Calculated properties

1. Hf3Cu4Ga4 in Immm: DFT (r2SCAN) nearest neighbours (Cu–Ga) 2.40 Å, nearest neighbours (Hf–Ga) 2.79 Å, nearest neighbours (Hf–Cu) 2.87 Å
2. mercury bromide (HgBr2) in P-3m1, #164: r2SCAN+rVV10 hole mass (in the ab plane) 0.92 m_e, hole mass (along c) 2.2 m_e
3. Ba2Cu2Se2S in C2/m, #12: hybrid DFT (HSE06) calculated least direct gap 2.00 eV, calculated band gap with spin-orbit coupling 1.94 eV
4. MnSn4Se5 in I4: r2SCAN+rVV10 mean Bader basin volume (Mn) 13.8 Å³, mean Bader basin volume (Sn) 23.8 Å³, mean Bader basin volume (Se) 30.0 Å³
5. sodium americium vanadium oxide (Na3AmV2O8) in P21/c, #14: DFT (r2SCAN) electrons per atom (filled shells, Am 6d) 1.2, band centre from the valence band top (filled shells, Am 6d) -4.68 eV, electrons per atom (filled shells, Am 5f) 6.2, band centre from the valence band top (filled shells, Am 5f) -0.60 eV, electrons per atom (filled shells, V 3d) 3.0, band centre from the valence band top (filled shells, V 3d) -4.93 eV
6. C4H4Li2O6 in P21/c, #14: r2SCAN+rVV10 volume 8.8 Å³ per atom; vs experimental value: volume = 9.07 Å³/atom (120 K, diffraction)
7. SrPt3Bi3 in P63/m: r2SCAN+rVV10 formation energy -0.48 eV per atom
8. Sr2ZnSnS5 in Cmc21: DFT (r2SCAN) electron mass (along a) 0.23 m_e, electron mass (along b) 0.34 m_e, electron mass (along c) 0.39 m_e
9. Tl2SnSeS in P21/m: r2SCAN+rVV10 electron mass (along b) 0.25 m_e, electron mass (at 6° from c) 0.29 m_e, electron mass (at 6° from the normal to the bc plane) 0.72 m_e
10. Ga2AlTe3 in C2/m: r2SCAN+rVV10 elastic constant (C44) 12.6 GPa, elastic constant (C55) 11.3 GPa, elastic constant (C66) 16.8 GPa, elastic constant (C15) 5.1 GPa, elastic constant (C25) 5.3 GPa, elastic constant (C35) 9.4 GPa
11. ordered AgInTe1.5S0.5 in C2, #5: r2SCAN+rVV10 electrons per atom (filled shells, Ag 4d) 9.9, band centre from the valence band top (filled shells, Ag 4d) -3.66 eV, electrons per atom (filled shells, In 5s) 1.1, band centre from the valence band top (filled shells, In 5s) -6.27 eV, electrons per atom (filled shells, In 5p) 1.7, electrons per atom (filled shells, Te 5s) 1.7
12. Ba2Au4In2Al intermetallic in I4/mmm, #139: DFT (r2SCAN) calculated band gap 0.00 eV
13. V8Fe intermetallic in I4/mmm, #139: DFT (r2SCAN) colour CIELAB (L*) 80, colour CIELAB (a*) 1, colour CIELAB (b*) 3, colour CIELAB (C*) 3
14. tavorite V(PO4)F: r2SCAN+U shifted to the HSE06 gap refractive index at long wavelengths 1.95, electronic permittivity 3.78, refractive index at 589 nm 2.03, birefringence at long wavelengths 0.373, birefringence at 589 nm 0.454, Abbe number 14
15. tantalum ruthenium silicide (TaRuSi) in Ima2, #46: DFT (r2SCAN) calculated band gap 0.00 eV; vs experimental value: band gap = 0 eV (a metal, no gap)
16. LiPd7 in Fm-3m: DFT (r2SCAN) magnetic moment 0.20 μB per atom
17. Hf2ZrRu5B2 in P4/mbm: DFT (r2SCAN) mean interband ε2 from 800 to 2500 nm 26
18. yttrium titanium niobium oxide (Y4Ti2Nb2O15) in Imm2, #44: DFT (r2SCAN) calculated least direct gap 3.18 eV
19. RaSeCl in Immm, #71: r2SCAN+rVV10 shifted to the HSE06 gap refractive index at 589 nm (along a) 1.93, refractive index at 589 nm (along b) 2.15, refractive index at 589 nm (along c) 1.91
20. Ag12Au3Ga in P4/mmm: DFT (r2SCAN) mean Bader charge (Ag) 0.07 e, mean Bader charge (Au) -0.37 e, mean Bader charge (Ga) 0.28 e
21. NiPt2Zn intermetallic in P4/mmm, #123: DFT (r2SCAN) site moments (Ni) 0.90 μB, site moments (Pt) 0.20 μB
22. CaMgZn in Pnma: DFT (r2SCAN) width of hyperbolic range 0.00 eV, mean interband ε2 from 800 to 2500 nm 43
23. La4FeOS6 in Cm: DFT (r2SCAN) electron effective mass 8.60 electron masses
24. Mn4FeCo3 intermetallic in Immm, #71: DFT (r2SCAN) mean Bader basin volume (Mn) 11.7 Å³, mean Bader basin volume (Fe) 11.4 Å³, mean Bader basin volume (Co) 12.8 Å³